- MgZn3S4 (space group Cm): DFT-PBE volume 20.9 Å³/atom
- LiRuIn2 (space group Fm-3m), +4.5% biaxial strain in the (110) plane: DFT-PBEsol volume 17.5 Å³/atom [experiment: unstrained LiRuIn2 (Fm-3m): volume = 16.69 Å³/atom (diffraction)]
- tetragonal TiCo2Al2 intermetallic (space group I4/mmm): EAM (force field) volume 14.4 Å³/atom
- InGa3TeSe3 (space group P3m1), +0.75% biaxial strain in the (0001) plane: r2SCAN+rVV10 volume 27.5 Å³/atom
- tetragonal RbLiS (rubidium lithium sulfide) (space group P4/nmm): PET-MAD-S 1.6 (machine-learned potential) volume 23.5 Å³/atom [experiment: volume = 23.67 Å³/atom (diffraction)]
- InAl3As2P2 (space group C2): DFT-PBEsol volume 22.7 Å³/atom
- rhombohedral ordered MgPbAs1.5P0.5 (space group R3m): DFT-r2SCAN volume 28.5 Å³/atom
- 3C-SiC (space group F-43m), +1.2% uniaxial strain along [001]: RPBE volume 10.7 Å³/atom [experiment: unstrained SiC (F-43m): volume = 10.35 Å³/atom (diffraction)]
- rhombohedral cuprous aluminate (space group R3m): MACE-MPA-0 (machine-learned potential) volume 11.6 Å³/atom [experiment: CuAlO2 (R-3m): volume = 10.04 Å³/atom (diffraction)]
- tetragonal BaWGe (barium tungsten germanide) (space group P4/nmm): DFT-PBE volume 29.5 Å³/atom
- SrHfBi2Sb4 (space group P4/mmm), at 1 GPa: MACE-MPA-0 (machine-learned potential) volume 27.6 Å³/atom
- rhombohedral ordered Al0.5Ga1.5O3 (space group R3), (0001) biaxial strain, ε = +2%: GFN1-xTB (tight binding) volume 10.6 Å³/atom